DFT results

Crystal; Space group; System; Functional; Remark; Result; experimental value
Fe₂O₃; P3₁21; -; DFT (PBE); -; E_form -1.2 eV/atom; Fe2O3 (α, R-3c): formation enthalpy = -821.3 kJ/mol, or -1.702 eV/atom (298 K)
CrCs₂F₄; C2/m; -; r²SCAN+U; -; E_form -2.9 eV/atom; -
AlB2-type WB₂; P6/mmm; -; r2SCAN meta-GGA; -; magnetic moment 0.0 μ_B/atom; -
PbTl₂O₂; Pnma; -; r²SCAN+rVV10; -; "calculated density 9.42 g/cc; E_hull (compound itself excluded from the hull) 39 meV per atom; cohesion energy 3.58 eV/atom"; -
VLu₆Sb₂; P6̄2m; -; r2SCAN meta-GGA; -; "max. atomic moment 2.26 μ_B; Js 0.02 T; absolute spin polarisation at the Fermi level 50 %; energy of the lowest non-ferromagnetic order relative to the ferromagnetic state 76.6 meV per magnetic atom"; -
In₁₅Nb₂S₃; P6̄m2; -; r2SCAN meta-GGA; -; volume 24 Å^3/atom; -
alpha-CrO₂H; R3m; -; r²SCAN+rVV10; -; calculated band gap Eg 2.9 eV; CrO2H (phase not stated): optical gap = 3.0 eV (n-type inner layer of passive film on Cr, pH 8.5 buffer, photocurrent spectroscopy)
AlMn₉; Pmc2₁; -; r2SCAN meta-GGA; the magnetic order is undecided; energy of the lowest non-ferromagnetic order relative to the ferromagnetic state -131 meV per magnetic atom; -
HfMgS₃; R3̄; -; r²SCAN+D3; -; magnetic moment 0.0 μ_B/atom; -
Cs2ZnMn2Te4; P42/nnm; -; r²SCAN+rVV10; -; magnetic moment 0.0 μ_B/atom; -
CsMn(CN)3; Fm-3m; -; r2SCAN meta-GGA; -; E_form -0.2 eV/atom; -
AcOCl; P4/nmm; -; HSE06 hybrid DFT; -; "calculated smallest direct gap 5.89 eV; calculated density 7.17 g/cc; E_hull (compound itself excluded from the hull) -218 meV per atom"; density = 7.23 g/cm³ (PbFCl type, X-ray density from lattice constants, X-ray diffraction)
Ni₁₄Mn₃Lu₂; R3̄m; -; r2SCAN meta-GGA; -; volume 13 Å^3/atom; -
AuMgCl₃; Pnma; -; r2SCAN meta-GGA; -; "calculated density 4.61 g/cc; E_hull (compound itself excluded from the hull) 46 meV per atom; cohesion energy 3.19 eV/atom"; -
Ni₂Rb₃O₄; Cmcm; -; r2SCAN meta-GGA; -; "calculated density 4.61 g/cc; cohesion energy 3.90 eV/atom; density of states at the Fermi energy 0.44 per eV per atom"; -
Fe₂Mn₃B₂; Amm2; -; r2SCAN meta-GGA; -; volume 10 Å^3/atom; -
ZnNi₅B₄; C2/m; -; DFT (PBE); -; "calculated density 7.47 g/cc; E_hull (compound itself excluded from the hull) 7 meV per atom; cohesion energy 5.26 eV/atom; density of states at the Fermi energy 0.34 per eV per atom"; -
NiTmCaGe₃; Cmmm; compare: mixture; DFT (PBEsol); 4f levels left out; "PBEsol equilibrium volume 19.31 Å^3/atom; PBEsol formation energy -0.682 eV/atom"; -
Na₃SbS₄; Pban; -; r2SCAN meta-GGA; -; E_form -0.8 eV/atom; -
BeMoB; Pnma; -; r2SCAN meta-GGA; -; E_form -0.4 eV/atom; -
ordered W₀.₅Mo₀.₅Cl₃; P3̄1m; -; r²SCAN+U+rVV10; -; "max. atomic moment 2.07 μ_B; Js 0.00 T"; -
Ta8CoTe; Cmcm; -; r²SCAN+rVV10; -; "calculated density 14.84 g/cc; E_hull (compound itself excluded from the hull) 83 meV per atom; cohesion energy 7.47 eV/atom; density of states at the Fermi energy 0.87 per eV per atom"; -
M-type TaLuO₄; C2/c; -; PBEsol, at 300 K with vibrations; -; vibrationally corrected PBEsol equilibrium volume at 300 K 11.82 Å^3/atom; TaLuO4 (P2/c): volume = 11.92 Å³/atom (diffraction)
SnCo₂Mg; I4/mmm; -; r2SCAN meta-GGA; -; "calculated density 7.56 g/cc; cohesion energy 3.57 eV/atom; density of states at the Fermi energy 0.237 per eV per atom"; -
perovskite ScYO₃; -; -; a learned potential, harmonic, on a structure that the potential relaxed and DFT didn't; -; "wavenumber of the lowest-lying q = 0 optical phonon computed with an ML potential (negative for an unstable mode) 96 cm⁻¹; highest zone-centre mode wavenumber from an ML force field neglecting LO/TO splitting 681 cm⁻¹; MLIP-predicted frequency of the softest cell-doubling mode (negative for an unstable mode) 48 cm⁻¹; MLIP minimum phonon frequency ω_min (negative if imaginary, otherwise 0) 0 cm⁻¹; MLIP maximum phonon frequency 776 cm⁻¹; MLIP-predicted mean phonon wavenumber 352 cm⁻¹"; -
BaFe2OSe2; P4/mmm; -; r2SCAN meta-GGA; -; calculated smallest direct gap 0.70 eV; -
Tl2Pt3Se4; Immm; -; r²SCAN+rVV10; -; E_form -0.4 eV/atom; -
TaTlSe₃; Cmc2₁; -; HSEsol; -; magnetic moment 0.0 μ_B/atom; -
Cu2ZnSiS4; Pmn21; -; DFT (PBEsol); -; volume 18 Å^3/atom; volume = 18.26 Å³/atom (296 K, diffraction)
NbGaO₄; C2/m; -; DFT (PBE); -; E_form -2.3 eV/atom; -
RbLiHfF6; F-43m; -; r2SCAN meta-GGA; -; "calculated density 4.59 g/cc; E_hull (compound itself excluded from the hull) 44 meV per atom; cohesion energy 5.21 eV/atom"; -
FeCoSe₂; P4̄m2; -; r²SCAN+rVV10; -; volume 20 Å^3/atom; -